compound & space group & case & theory & result & experimental value \\
\hline
trigonal Mo$_{2}$Se$_{3}$Te & P3m1, trigonal & P atom occupying a Te lattice site, 1 in every 4 substituted & PBE+D3(BJ) & theoretical widest gap near the Fermi level 0.508 eV; theoretical gap between filled and empty levels 0.000 eV & Mo2Se3Te (alloy, P63/mmc): optical gap = 1.42 eV (1 layer, photoluminescence peak) \\
Ge3STe2 & Cm & (010) surface, 6.1 Å film & SevenNet-l3i5 (machine-learned potential) & surface energy 0.28 J/m2 & - \\